We ran LDA on Mn2PdAu3 in #65 and found that its calculated band gap Eg is 0.00 eV.
When ordered In0.75Al0.25Sb in #38 is calculated with LDA, the calculated band gap Eg is 0.00 eV.
We ran r²SCAN+SOC on La6GeTe3S2 in C2/m and found that its calculated band gap Eg is 0.00 eV.
We ran HSE06 on WMn2Zn in #123 and found that its calculated band gap Eg is 0.00 eV.
When In4AlN3As2 in #8 (keeping the In4AlN3P2 lattice) is calculated with HSE06, the calculated band gap Eg is 0.00 eV.
When PtSn4 in Ccce (-0.5% uniaxial strain along [100]) is calculated with r2SCAN, the calculated band gap Eg is 0.00 eV. When unstrained PtSn4 (orthorhombic PtSn4 type, Ccce) is measured, the band gap is 0 eV (metallic, no gap).
When YAg2Pb2 in #139 is calculated with HSE06, the calculated band gap Eg is 0.00 eV.
We ran HSE06 on RuFe2AlC in #123 and found that its calculated band gap Eg is 0.00 eV.
When Ca8Ni3Pt in Pm (-2.4% uniaxial strain along [001]) is calculated with v2-sregTM, the calculated band gap Eg is 0.00 eV.
When Ti3NbZn8 in #156 is calculated with PBEsol+DMFT, the calculated band gap Eg is 0.00 eV.
When GeH3BCl5NSi in P21/m (at 1 GPa) is calculated with PBEsol+D3, the calculated band gap Eg is 4.79 eV.
We ran HSE06@PBE on PbO in P4/nmm and found that its calculated band gap Eg is 2.51 eV. In experiments on it, the band gap is 1.9 eV (tetragonal alpha-PbO, optical measurement).